Simulation summary

At the DFT-HSE06 level, ordered NaCl0.5Br0.5 in P4/mmm, no. 123 shows a theoretical density of 2.709 g/cc, an average nearest-neighbor distance of 2.911 Å, a unit-cell parameter a of 4.121 Å, a lattice constant c of 5.822 Å and a ⟨dNN⟩ (Na site, 6-fold coordination) of 2.913 Å.

According to MACE-MPA-0 (machine-learned potential), Ba4SrO5 in I4/m has a volume of 21.0 Å³/atom.

According to DFT-HSE06, LiIn2AsTe2 in I-4m2, no. 119 has an enthalpy of formation of -0.63 eV atom⁻¹.

At the DFT-HSE06 level, MgZnS2 in I-42d (remark: doubtful: it includes the strain energy of another functional's geometry) shows an energy difference ΔE with respect to the R3m phase of -4.93 meV atom⁻¹.

According to DFT-PBEsol, Ga2Te5 in I4/m, no. 87 has a lowest zone-center optical phonon frequency (negative if imaginary) of 59.85 cm⁻¹, an average κL at 300 K of 2.421 W/(m·K), a c-axis κ_lat at 300 K of 2.994 W/(m·K) and a Tr(κL)/3 at 300 K with zero isotopic mass variance of 2.463 W/(m·K).

At the DFT-r2SCAN level, ordered Cd0.75Hg0.25S in Cmmm, no. 65 (remark: without LO-TO splitting) shows a maximum zone-center phonon frequency (no LO-TO splitting) of 275 cm⁻¹.

According to PET-OMAD-S (machine-learned potential), In4NAs3 in Amm2, no. 38 (remark: without LO-TO splitting) has a maximum zone-center phonon frequency (no LO-TO splitting) of 433 cm⁻¹.

According to DFT-r2SCAN, SrBrI in P4/nmm, no. 129 has a calculated min. direct gap of 4.380 eV. Experiment gives SrBrI (Pnma) an optical gap of 5.7 eV (78 K).

According to DFT-PBEsol, Ag2GaAlO4 in Pnnm, no. 58 (remark: doubtful: two programs disagree under PBEsol) has a direction-averaged hole mass mh (harmonic mean) of 2.365 m_e.

At the MACE-MPA-0 (machine-learned potential) level, HgBiOTe in C2, no. 5 shows an enthalpy of formation of -0.62 eV atom⁻¹.

According to DFT-PBEsol, CdHg2Zn2Te5 in R3m, no. 160 has a lowest zone-center optical phonon frequency (negative if imaginary) of 18.40 cm⁻¹.

At the DFT-PBEsol level, PtAu2 in C2/m, no. 12 (uniaxial strain ∥ [100]: -1.2%) shows an average DOS within approximately ±0.2 eV of the Fermi level of 0.544 states/eV per atom and a σ (uniaxial, tension positive) of -0.702 GPa.

At the DFT-HSE06 level, Ag2HgPbTe4 in I-42m, no. 121 shows an average DOS within approximately ±0.2 eV of the Fermi level of 0.089 states/eV per atom.

According to vdW-DF2, BAl3N3P in Amm2, no. 38 has an enthalpy of formation of -1.08 eV atom⁻¹.

According to DFT-PBEsol, Mg3Cu2Pb in P4/mmm, no. 123 has a volume of 18.5 Å³/atom.

According to PET-OMAD-S (machine-learned potential), AlGa5N6 in R3, no. 146 (remark: without LO-TO splitting) has a maximum zone-center phonon frequency (no LO-TO splitting) of 679 cm⁻¹.

At the DFT-HSE06 level, MoN2F4 in P-1, no. 2 (at p = 1 GPa) shows a total magnetic moment per atom of 0.29 μ_B/atom.

According to DFT-PBEsol, Ti2ZnSi in P4/mmm, no. 123 has a volume of 14.4 Å³/atom.

According to SevenNet-l3i5 (machine-learned potential), AlB2P2Sb in P3m1, no. 156 has a Hill-averaged shear modulus GH of 57.22 GPa, a modulus of elasticity (Hill average) of 140.1 GPa, a second-order elastic constant C11 of 148.6 GPa, a second-order elastic constant C12 of 41.59 GPa, a second-order elastic constant C13 of 39.12 GPa and a second-order elastic constant C33 of 240.7 GPa.

According to LAK, Li2GaBS4 in I-4 has a calculated Eg of 3.71 eV.

At the PET-OMat-S (machine-learned potential) level, Zr4PdHg in P4/mmm, no. 123 shows a volume of 21.5 Å³/atom.

At the DFT-PBEsol level, BaMgInSn2 in I-4m2 shows a bulk modulus B0 of 40 GPa.

At the DFT (LDA) level, TaMo2Si2C5 in P3m1, no. 156 shows an enthalpy of formation of 0.18 eV atom⁻¹.

According to DFT-PBEsol, FeGa2 in Fm-3m, no. 225 (remark: not the ground state; doubtful) has an enthalpy of formation of 0.04 eV atom⁻¹.

According to DFT-PBEsol, ordered In0.5Ga0.5N in R-3m, no. 166 ((10-10)-plane biaxial strain: -0.8%) has a calculated min. direct gap of 0.607 eV. In experiments on In0.5Ga0.5N (alloy, wurtzite, P63mc), the band gap is 1.75 eV (film, 295 K, optical absorption).

According to DFT-PBEsol, VPd2Cu in I4/mmm, no. 139 has a bulk modulus B0 of 196 GPa.

According to DFT-HSE06, NaLiZnSe2 in P3m1, no. 156 has a calculated Eg of 2.25 eV.

At the DFT (LDA) level, KBiZr2O6 in P4mm, no. 99 (remark: doubtful: it includes the strain energy of another functional's geometry) shows an enthalpy of formation of -2.92 eV atom⁻¹.

At the RPA@r²SCAN level, PtNiAl2 in I-4m2, no. 119 shows an energy difference ΔE with respect to the Fm-3m phase of 44.16 meV atom⁻¹.

According to MACE-MPA-0 (machine-learned potential), Ba3SiS4O in R3m, no. 160 has a volume of 28.4 Å³/atom.

According to DFT-HSE06, K2Li2PtO4 in C2/m (+1% uniaxial strain along [001], other dimensions held) has an average nearest-neighbor distance of 2.071 Å, a shortest O–neighbor distance in the first coordination shell of 1.836 Å and a maximum first-shell O–neighbour separation r_max of 2.069 Å.

At the PET-OMat-S (machine-learned potential) level, InGeTe2 in R-3m shows a volume of 28.8 Å³/atom.